DFT results

Within HISS, the Ba-Ga-Mg compound BaGa3Mg in I4mm is found to have a theoretical bandgap of 0.00 eV.
LiPdP (lithium palladium phosphide) in F-43m (constrained to the CuPdP lattice) was studied in r2SCAN, where its electron-phonon interaction constant lambda equals 0.723 and its electron mean free path (EMFP) at 300 K equals 4.914 nm.
Within r²SCAN0, orthorhombic CuGeO3 (remark: not the ground state) is found to have a theoretical bandgap of 4.52 eV. When it is measured, the optical gap is 3.5 eV (roughly, at an unstated temperature, from the absorption edge).
Zr2TiSb (zirconium titanium antimonide) in P4/mmm was studied in PBEsol, where its atomic volume equals 19.8 A^3/atom.
Within r2SCAN, Fe6La3SiGe2 in C2/m is found to have a DOS within ~0.4 eV of E_F of 0.776 states/eV per atom, a spin polarization around the Fermi energy of -23.31 %, a highest phonon frequency at q = 0 for the cell used in the calculation of 381.1 cm-1, a maximum spin magnetic moment on a single atom of 2.324 Bohr magnetons and a LaFe2Si–LaFe2Ge mixing energy (R-3m endmembers as reference) of 0.124 meV atom⁻¹.
Within HSE06, LiSrCuF6 (lithium strontium copper fluoride) in P312 (+0.75% strain applied along the [1-100] axis) is found to have a total magnetic moment per atom of 0.22 μB/atom.
Within r²SCAN+D3(BJ), AgNCO in Cmcm (ε_biax = +2% in the (100) plane, all other strains zero) is found to have a frequency of the lowest Γ-point optical mode (negative values denote imaginary frequencies) of 27.37 cm-1.
the Mo-Cu-Au compound MoCu2Au2 in P-3m1 (constrained to the MoPd2Au2 lattice) was studied in EAM (force field) (remark: without LO-TO splitting), where its maximum zone-center phonon frequency (no LO-TO splitting) equals 169 cm-1.